First-principles data

We ran LDA on a sheet of TiSnSSe3 (Pm) (2 layers) and found that its density of states within about 0.2 eV of the Fermi level is 0.222 states/eV per atom.
When an Al$_{i}^{0}$ center in chalcopyrite copper aluminium diselenide (32-site supercell) is calculated with GGA-PBEsol, the largest shift of a host atom is 2.270 Å.
We ran r²SCAN on AlInNSb (P3m1) and found that its volume is 21.6 Å³/atom.
We ran GGA-PBEsol on Zn$_3$CdMg$_2$O$_6$ (R3) (remark: doubtful) and found that its hole mass (harmonic mean over directions) is 0.629 m_e.
We ran PBE+D3 on a Si$_{C}^{0}$ center (site 2 of 3) in a sheet of PbSi$_3$C$_3$Sn (32-site supercell) (remark: doubtful) and found that its density of states within about 0.4 eV of the Fermi level is 0.177 states/eV per atom.
We ran GGA-PBEsol on InScYN$_3$ (Imm2) and found that its calculated band gap is 1.08 eV.
We ran GGA-PBEsol on B3 zinc(II) oxide and found that its volume is 11.8 Å³/atom. As measured, ZnO (P63mc) has a volume of 11.80 Å³/atom (diffraction).
When SnGe (P63mc) is calculated with r²SCAN, the bulk modulus is 55 GPa.
We ran GGA-PBE on the (110) surface of InGa2P3 (Cmc21) (11.7 Å film) and found that its calculated smallest direct gap is 1.563 eV.
We ran r²SCAN on a V$_{Sc}^{0}$ center in Al$_2$InScN$_4$ (P3m1) (32-site supercell) and found that its calculated widest gap near the Fermi level is 0.949 eV and its calculated gap between filled and empty levels is 0.145 eV.
When a (1 1 0)-oriented Al$_2$Ru surface (I4/mmm) (8.9 Å thick film) is calculated with GGA-PBE, the surface energy is 1.73 J/m2.
When the (110) surface of B2 NiAl (Pm-3m) (10.2 Å film) is calculated with GGA-PBE, the work function is 4.77 eV. Experimentally, the (110) surface of NiAl (Pm-3m) has a work function of 4.81 eV (CsCl structure (B2), (110) face, photoemission low-energy cutoff).
When a Ni$_{Zn}$ center in Al$_5$Zn$_2$ (C2/m) (1 of 10 replaced) is calculated with r²SCAN+rVV10, the density of states within about 0.4 eV of the Fermi level is 0.349 states/eV per atom.
We ran GGA-PBEsol on a 2D form of Fe$_2$AsPTe$_6$ and found that its net magnetic moment is 0.01 μB/atom.
We ran LDA on ordered Hf$_{0.5}$Ti$_{0.5}$N (P4/mmm) and found that its density of states within about 0.2 eV of the Fermi level is 0.377 states/eV per atom and its mean Fermi velocity is 7.873 10⁵ m/s.
We ran PET-OMat-S (machine-learned potential) on the (100) surface of CoPd3Ni2 (C2/m) (19.2 Å film) and found that its surface energy is 1.38 J/m2.
When a La$_{Nb}^{0}$ center (site 2 of 2) in Nb$_2$YLaO$_8$ (C2) (24-site supercell) is calculated with HSE06@PBE, the calculated widest gap near the Fermi level is 3.059 eV, the calculated gap between filled and empty levels is 1.849 eV, the net spin moment of the cell is 2 μB and the largest spin moment on one atom is 0.292 μB.
We ran MACE-MPA-0 (machine-learned potential) on a (1 1 1)-oriented L12 GaNi$_3$ surface (4.1 Å thick film) and found that its surface energy is 1.58 J/m2.
We ran GGA-PBE on a thin (001)-oriented layer of dicopper antimonide (Cu$_2$Sb) (with a thickness of about 12 Å) and found that its lattice constant a is 4.033 Å, its mean distance to the nearest neighbour is 2.615 Å and its height between the outermost atoms is 10.08 Å.
When a (1 0 0)-oriented Zr$_2$N surface (P4$_2$/mnm) (13.4 Å thick film) is calculated with GGA-PBE (remark: doubtful: it includes the strain energy of another functional's geometry), the surface energy is 2.29 J/m2.
We ran GGA-PBE on the (010) surface of FeB-type TiSi (Pnma) (3.6 Å film) and found that its work function is 4.29 eV.
When a (0 1 0)-oriented Al$_2$CuNi surface (Cm) (4.4 Å thick film) is calculated with GGA-PBE, the mean distance to the nearest neighbour is 2.465 Å, the distance between the film's outermost nuclei is 3.035 Å and the shortest distance between two atoms is 2.401 Å.
When ordered BiI$_{0.5}$Br$_{0.5}$ (C2/m) is calculated with PBE+D3(BJ), the formation energy is -0.56 eV/atom.
We ran GGA-PBE on ordered PbSe$_{0.5}$S$_{0.5}$ (P4/mmm) and found that its lattice constant a is 4.321 Å, its lattice constant c is 6.105 Å, its density is 7.655 g/cm³, its mean distance to the nearest neighbour is 3.052 Å and its shortest distance between two atoms is 3.052 Å.